## ZrMoGe (Pnma)
r2SCAN results
minimum site-exchange energy of two unlike atoms: 1.58 eV

## Zr4Ga2S (Pbam)
r2SCAN results
net magnetic moment μ: 0.00 μ_B/atom

## ZrNb5C4 (C2/m), interstitial B
LDA results
binding energy for single-B insertion: 1.63 eV
partial atomic volume of a single added B atom: 4.9 Å³
change in the cell's net magnetic moment due to a single boron interstitial: 0.00 Bohr magnetons

## Tl3LaO6 (P21/m)
r2SCAN results
E_form: -1.49 eV/atom

## ZrNb3C4 (R-3m), (01-18) surface
RPBE results
remark: on (01−18), O next to Zr, H to C
RPBE dissociative adsorption energy of H2O (adjacent fragments): -0.63 eV

## Ti3ON (R3c)
LDA results
atomic volume: 10.6 Å3/atom

## LiCaAs (Pnma)
HSE06+D3 results
E_form: -1.29 eV/atom

## CuTi6N4 (R-3m)
r2SCAN results
E_form: -1.47 eV/atom

## Ca3Sn2O7 (Cmc21)
mBJ results
theoretical TB-mBJ bandgap: 4.51 eV

## perovskite sodium iron trifluoride
r2SCAN+U results
atomic volume: 12.1 Å3/atom
observed: NaFeF3 (Cmcm): volume 11.95 Å³/atom (300 K, diffraction)

## Ba4MnRe2O12 (R-3m)
r2SCAN results
ρ: 7.31 g cm⁻³
E_compound − E_competing phases: -25 meV atom⁻¹
cohesive energy per atom: 5.75 eV/atom

## (1 1 2)-oriented Y3In5 surface (Cmcm)
r2SCAN results
vacuum work function: 4.00 eV

## BaVTeO6 (P-31c)
r2SCAN+U results
highest magnetic moment on any atom: 0.81 Bohr magnetons
saturation magnetization: 0.00 T
energy of the lowest non-ferromagnetic order relative to the ferromagnetic state: -6 meV per magnetic atom

## Be8Sn7GeAs12P4 (P1), (110) surface
r2SCAN results
remark: perhaps lowered by a distortion
surface formation energy: 0.95 J m-2

## (1 1 0)-oriented BaSn3S4 surface (Pm)
r2SCAN+rVV10 results
remark: perhaps lowered by a distortion
surface formation energy: 0.44 J m-2

## (1 1 1)-oriented BaSrMgWO6 surface (F-43m)
PBEsol results
surface formation energy: 1.23 J m-2

## La2GdO3 (P-3m1)
r2SCAN results
E_form: -3.04 eV/atom

## AlGeO3 (P-31m)
r2SCAN+rVV10, without spin-orbit coupling, averaged at 300 K, over all directions results
direction-averaged hole mass: 0.78 m_e

## TmCuW2O8 (P2/c)
r2SCAN results
shear elastic modulus: 43 GPa
Young's modulus: 114 GPa

## SrCaSi (Pnma), treated as non-magnetic
r2SCAN results
theoretical smallest direct gap: 0.71 eV

## Ba7SrCr8F40 (P1)
r2SCAN+U results
remark: the magnetic order is undecided
highest magnetic moment on any atom: 2.38 Bohr magnetons
saturation magnetization: 0.00 T
energy of the lowest non-ferromagnetic order relative to the ferromagnetic state: -1 meV per magnetic atom

## Y2Al3 (Fdd2)
r2SCAN results
theoretical VBM–CBM gap: 0.00 eV

## Sc2Mn3Ir (C2/m)
r2SCAN, by a search for non-collinear orders results
net magnetic moment (non-collinear calculation): 2.31 μB per formula unit

## ScNiGa2 (Cmcm)
r2SCAN results
net magnetic moment μ: 0.00 μ_B/atom